Calculated properties

formula & symmetry & case & theory & remark & result & experiment \\
\hline
WMoNi4 & C2/m & (100) surface plane, thickness t = 3.8 Å & PET-OMat-S (machine-learned potential) & - & surface formation energy 2.52 J/m² & - \\
Y3NiPd2Al3 & P-6 & - & MACE-MPA-0 (machine-learned potential) & - & formation energy -0.78 eV atom⁻¹ & - \\
Ga5BAs6 & Pmm2 & neutral Vac_As (site 1 of 4), 24-atom supercell, elemental reference states & PET-OMat-S+D3(BJ) (machine-learned potential) & - & formation energy 3.23 eV & - \\
rutile WO2 & - & (100) surface plane, thickness t = 15.0 Å & AM05 & - & electron work function 5.79 eV & WO2 (P21/c): work function = 4.95 eV \\
W3Ag2 & Fmmm & (010) surface plane, thickness t = 4.4 Å & AM05 & - & electron work function 4.27 eV & - \\
Ge2N2O & Cmc21 & (110) surface, 14.8 Å film & LDA & doubtful: it includes the strain energy of another functional's geometry & surface formation energy 1.52 J/m² & - \\
SnGe2Si & I212121 & - & PBEsol & - & frequency of the highest optical mode at Γ in the computed cell 369.3 cm^-1; alloy formation enthalpy from the P-4m2 parent compounds Ge3Si and Sn3Si 19.89 meV atom⁻¹ & - \\
MgMn2Ir & Ama2 & (100) surface, 9.0 Å film & PBE & not the ground state & surface formation energy 1.37 J/m² & - \\
Mo2Pt3Au3 & P4mm & - & PBE & - & c33 222.0 GPa; c44 13.42 GPa & - \\
YAuPb & F-43m & (110) surface, 11.9 Å film & revPBE & - & calculated energy band gap 0.00 eV & - \\
Mg8ZnCdO10 & C2/m & - & SevenNet-0+D3(BJ) (machine-learned potential) & - & incompressibility 150 GPa & - \\
Na4HgP2 & R-3m & Se_P, 1 of 8 replaced & r2SCAN & - & a-axis lattice constant 4.942 Å; unit-cell edge length c 25.72 Å; d_avg (doped site to nearest atom) 2.558 Å; volumetric strain based on volume per atom -0.178 % & - \\
MnTiAsSb & P3m1 & (11-20) surface, 5.6 Å film & PBE & - & magnetization M 0.84 μB per atom & - \\
NbSi3C4 & P3m1 & Ga substituting for Nb, 1 in 4 & LDA & - & electronic DOS in a window of about ±0.4 eV centered on the Fermi energy 0.151 states/eV per atom & - \\
TiPt2Te2Se4 & - & isolated sheet & r2SCAN & - & average nearest-neighbor distance ⟨dNN⟩ 2.547 Å; vertical height h between the lowest and highest atoms 3.368 Å; a-axis lattice constant 3.759 Å; b lattice parameter 18.89 Å; average distance from Te to its 3 nearest neighbors 2.691 Å & - \\
AgGaTe2 & I-42d & (110) surface, 4.5 Å film & HSE06 & - & calculated energy band gap 2.61 eV & bulk AgGaTe2 (I-42d): band gap = 1.32 eV \\